Benchmark for C7H4ONBr (P21)

### Volume
| source | value | notes |
|---|---|---|
| experiment | 11.71 Å³/atom | 100 K, diffraction |
| PET-MAD-S 1.6+D3(BJ) (machine-learned potential) | 11.62 Å³/atom | calculated |
| HSE06+D3 | 11.99 Å³/atom | calculated |
| r2SCAN+D3(BJ) | 11.46 Å³/atom | calculated |
| r2SCAN+rVV10 | 11.27 Å³/atom | calculated |
| rVV10 | 11.35 Å³/atom | calculated |
| r2SCAN+D3(BJ)-ATM | 11.6 Å³/atom | calculated |